Simulation summary

ordered InP0.75As0.25 (R-3m, rhombohedral), (10-10) in-plane biaxial strain of -0.8% by GGA-PBEsol => near-Fermi-level density of states (DOS, window half-width ≈ 0.2 eV) 0.488 states/eV per atom, strain-induced change in total energy 1.016 meV per atom, mean in-plane stress σ_∥ (positive = tensile) -1.046 GPa
TaGeSi (Cm, monoclinic) by LDA => V/N 15 Å³ per atom
TiSi4C5 (R3m), at 2 GPa by LDA => lattice parameter along the a axis 3.088 Å, lattice constant c 38.36 Å, D_calc 3.464 g/cc, nearest-neighbor distance averaged over all atoms 1.884 Å, shortest center-to-vertex distance in the Ti coordination polyhedron 1.958 Å, longest Ti–neighbour distance in the first coordination sphere 2.043 Å
GaN (P63/mmc, hexagonal) by LDA (remark: without LO-TO splitting) => top zone-centre optical mode 760 cm⁻¹ [lab value: GaN (F-43m): highest zone-centre phonon = 552 cm⁻¹]
Fe3CoB2 (Fmm2), +2.4% uniaxial strain along [010], other dimensions held by MACE-MPA-0 (machine-learned potential) => strain-induced change in total energy 6.571 meV per atom, uniaxial stress (+ tensile, − compressive) 9.547 GPa
Sn4SeSTe2 (P2/m, monoclinic) by GGA-PBEsol => V/N 28 Å³ per atom
ZnSnO3 (R32, rhombohedral) by GGA-PBEsol => theoretical E_g (direct) 1.089 eV [lab value: ZnSnO3 (R-3): band gap = 3.7 eV (powder, optical absorption)]
MgMnS2 (P-4m2, tetragonal) by GGA-PBE => D_calc 2.711 g/cc, nearest-neighbor distance averaged over all atoms 2.409 Å, lattice parameter along the a axis 3.959 Å, lattice constant c 5.604 Å, S-site bond length averaged over the 4 nearest neighbours 2.425 Å
YPb2Mn3O8 (P4/mmm, tetragonal) by r²SCAN => maximum local spin moment 3.940 Bohr magnetons
BiSb3SeTe5 (R3m, rhombohedral), +2% equibiaxial strain in (0001), other strain components zero by PBE+D3(BJ) => strain-induced change in total energy 7.485 meV per atom, mean in-plane stress σ_∥ (positive = tensile) 1.860 GPa
ordered Mg0.5Zn0.5O (R3m, rhombohedral), 3 GPa by rigid-ion Morse (force field) => V/N 12 Å³ per atom
Mg3SnO4 (Cm, monoclinic) by LDA => theoretical E_g (direct) 2.076 eV
10H-SiC (P3m1) by LDA => V/N 10 Å³ per atom [lab value: volume = 10.34 Å³/atom (diffraction)]
PtAgPb (Imma, orthorhombic), [010]–[100] shear strain: +0.75% by PET-OMat-S (machine-learned potential) => strain-induced change in total energy 0.056 meV per atom, σ_shear 0.112 GPa
ordered Sn0.125Si0.875 (P-4m2, tetragonal) by HSE06@PBE => theoretical E_g (direct) 0.869 eV
HfSiO4 (F-43m, cubic) by GGA-PBEsol (remark: without LO-TO splitting) => top zone-centre optical mode 1071 cm⁻¹ [lab value: HfSiO4 (I41/amd): highest zone-centre phonon = 1018 cm⁻¹ (Raman spectroscopy)]
Pt5HgP (P4/mmm, tetragonal) by GGA-PBE => enthalpy of formation -0.2 eV atom⁻¹
TiMoIr3Co3 (P-4m2) by MACE-MPA-0 (machine-learned potential) (remark: without LO-TO splitting) => top zone-centre optical mode 252 cm⁻¹
ordered Mo0.5W0.5Te2 (P-6m2, hexagonal) by rev-vdW-DF2 => lattice parameter along the a axis 3.549 Å, lattice constant c 14.11 Å, D_calc 8.524 g/cc, nearest-neighbor distance averaged over all atoms 2.741 Å
ordered TiS1.5Te0.5 (P3m1, trigonal), (0001) in-plane biaxial strain of +2% by r²SCAN => near-Fermi-level density of states (DOS, window half-width ≈ 0.2 eV) 0.526 states/eV per atom
YTaFe4 (P-6m2), no spin by revPBE (remark: doubtful: it includes the strain energy of another functional's geometry) => ΔE relative to the FM-initialized calculation 183.0 meV per Fe atom
Sr2TiNbO6 (P4/mmm, tetragonal), (110) in-plane biaxial strain of +2.4% by GGA-PBEsol => theoretical band gap E_g 0.0 eV
Zr2Pd5Zn5 (Cm, monoclinic), (001) in-plane biaxial strain of -0.8% by GGA-PBE => longest Pd–neighbour distance in the first coordination sphere 3.128 Å, (001) out-of-plane strain 0.912 %
TiSe2O6 (P21/c, monoclinic), (100) in-plane biaxial strain of -1.5% by SevenNet-0 (machine-learned potential) (remark: without LO-TO splitting) => top zone-centre optical mode 852 cm⁻¹